Calculated properties

Ba3Bi4 (space group I4/mmm), no spin by r²SCAN -> volume per atom 40.0 Å³/atom
gold aluminum silicide Au2Al3Si5 (space group I-42m, no. 121) by r²SCAN -> volume per atom 19.1 Å³/atom
Zr6Ta2NbC2N7 (space group R3m) by r²SCAN -> volume per atom 11.7 Å³/atom
Rb2(NH2)Cl (space group Pnma) by r²SCAN+rVV10 -> volume per atom 19.5 Å³/atom
ordered In0.8Al0.2N (space group Cmc21, no. 36) by r²SCAN -> volume per atom 14.4 Å³/atom
lanthanum zinc oxide LaZnO2 (space group Pmm2, no. 25) by r²SCAN -> volume per atom 15.0 Å³/atom
CrSnF7 (space group C2/c) by r²SCAN+U+rVV10 -> volume per atom 11.8 Å³/atom
SrMgFe2 (space group I4/mmm) by r²SCAN -> volume per atom 24.9 Å³/atom
NaSrCaF5 (space group P212121) by r²SCAN -> volume per atom 14.0 Å³/atom
bismuth cobalt oxide Bi2Co2O5 (space group I4/mmm, no. 139) by r²SCAN+U+rVV10 -> volume per atom 14.2 Å³/atom
CuSi2N3 (space group Imm2, no. 44) by r²SCAN -> volume per atom 9.7 Å³/atom
yttrium boride Y4B (space group Cmmm, no. 65) by r²SCAN -> volume per atom 29.7 Å³/atom
LiCuZnIn2Te5 (space group P1) by r²SCAN+rVV10 -> volume per atom 30.5 Å³/atom
Ba3RuNb4O14F (space group P4bm, no. 100) by r²SCAN -> volume per atom 13.9 Å³/atom
strontium titanium rhenium oxide Sr8Ti5Re3O24 (space group P4/m, no. 83) by r²SCAN+U -> volume per atom 12.2 Å³/atom
CaCu5-type ThNi5 by r²SCAN -> volume per atom 13.7 Å³/atom [experimental value: volume 14.02 Å³/atom (diffraction)]
Ag2CuSbO4 (space group P-1, no. 2) by r²SCAN+rVV10 -> volume per atom 14.2 Å³/atom
ordered Sn0.5Ge0.5O2 (space group Cmcm, no. 63) by r²SCAN+rVV10 -> volume per atom 12.2 Å³/atom
BiPtTiO6 (space group C2) by r²SCAN+rVV10 -> volume per atom 11.6 Å³/atom
HfSbSiSe6 (space group P-1, no. 2) by r²SCAN+rVV10 -> volume per atom 28.3 Å³/atom
In2GeSe2 (space group Pnma, no. 62) by r²SCAN+rVV10 -> volume per atom 28.7 Å³/atom
strontium scandium oxide Sr4ScO5 (space group C2/m, no. 12) by r²SCAN -> volume per atom 18.8 Å³/atom
ScHf(CN2)2N (space group P-1) by HSE06+D3 -> volume per atom 12.9 Å³/atom
intermetallic Ni2Au (space group P-3, no. 147) by r²SCAN -> volume per atom 12.9 Å³/atom